Computed values

HSE predicts that InGa3P2Sb2 (C2) has an electron band mass of 0.08 m_e.

GGA-PBEsol predicts that Ti3MoRh2 (P4/mmm) (on the lattice of Ti3MoCu2) has a ρλ product along [001] of 17.38 10⁻¹⁶ Ω m².

M08-HX gives MgO2 (Pa-3) a calculated Eg of 9.7 eV. Experiment gives MgO2 (Pa-3) an optical gap of 4.41 eV (nanostructure, UV-Vis absorption).

GGA-PBEsol predicts that NaRhS2 (R-3m) has a directionally averaged hole effective mass (harmonic mean) of 1.205 m_e.

r²SCAN gives 3R-ScCuO2 (-1.6% uniaxial strain parallel to [1-100]) a lowest optical phonon frequency at Γ (imaginary shown as negative) of 137.7 1/cm, an average high-frequency dielectric constant of 5.536 and a mean long-wavelength refractive index of 2.353.

r²SCAN gives Al4AsS3 (I4/mmm) an enthalpy of formation of -0.6 eV/atom.

PET-MAD-S 1.6 (machine-learned potential) predicts that MgIrZn2 (I4/mmm) has a Voigt–Reuss–Hill shear modulus of 59.15 GPa, a VRH Young's modulus of 153.3 GPa, a C11 of 169.3 GPa, a C12 of 98.22 GPa, a C13 of 104.8 GPa and a C33 of 171.3 GPa.

GGA-PBEsol gives Ga2Al2As3Bi (Fmm2) (remark: doubtful: the gap is so narrow that the bands may be inverted) a directionally averaged hole effective mass (harmonic mean) of 0.074 m_e.

GGA-PBEsol predicts that InAl3N2As2 (P3m1) (constrained to the GaAl3N2As2 lattice) has a mean density of states in a window of roughly ±0.2 eV centred on EF of 0.104 states/eV per atom.

PET-MAD-S 1.6+D3(BJ) (machine-learned potential) predicts that Mg3ZnO4 (Imm2) has an average lattice thermal conductivity at room temperature of 27.83 W/(m K) and a mean κ_lat of the monoisotopic crystal at room temperature of 28.99 W/(m K).

HSE06+D3(BJ) gives ZrVBr6 (P-31m) (P = 1.5 GPa) a mean atomic volume of 27 Å^3/atom.

HSE12s predicts that cubic perovskite BaMoO3 (Pm-3m) ([001] axis strained by +1%, remaining dimensions unchanged) has a mean density of states in a window of roughly ±0.2 eV centred on EF of 0.332 states/eV per atom, a strain energy Es of 0.569 meV/atom and a uniaxial normal stress (compression negative) of 1.909 GPa.